Calculations on ordered Ga0.25Al0.75 [No. 65] with r²SCAN+SOC yield an average volume per atom of 16.1 A^3/atom.
Calculations on HfPtAg2 [No. 139] with HISS yield an average volume per atom of 17.3 A^3/atom.
With DFT (PBEsol), we obtain for NbSi4C2Ge3 [Imm2] an average volume per atom of 16.3 A^3/atom.
Calculations on LuBiO3 [No. 148] (under 6 GPa) with optB88-vdW yield an average volume per atom of 14.6 A^3/atom.
Calculations on ordered In0.4Ga0.6P0.8Sb0.2 [No. 160] (ε_biax = +1.6% in the (0001) plane) with PET-MAD-S 1.6 (machine-learned potential) yield an average volume per atom of 24.7 A^3/atom.
Calculations on Ga2SSe2 [No. 44] (ε_biax = +1% in the (001) plane) with DFT (r2SCAN) yield an average volume per atom of 24.5 A^3/atom.
Calculations on CdGaSbTe [No. 160] (ε_biax = +1.5% in the (0001) plane) with DFT (PBEsol) yield an average volume per atom of 31.9 A^3/atom.
Calculations on V3Mo3Si2 [R32] with LAK yield an average volume per atom of 14.1 A^3/atom.
Calculations on hexagonal La2O3 [P-3m1] with MACE-MPA-0+D3(BJ) (machine-learned potential) yield an average volume per atom of 16.1 A^3/atom. Experiment gives La2O3 (Ia-3) a volume of 18.62 Å³/atom (diffraction).
Calculations on Ca2ClFAt2 [No. 115] with r²SCAN+D3(BJ) yield an average volume per atom of 28.8 A^3/atom.
With DFT (r2SCAN), we obtain for Y4RuCo [I422] an average volume per atom of 23.9 A^3/atom.
With MACE-MPA-0 (machine-learned potential), we obtain for LiRhIn2 [No. 225] an average volume per atom of 17.4 A^3/atom.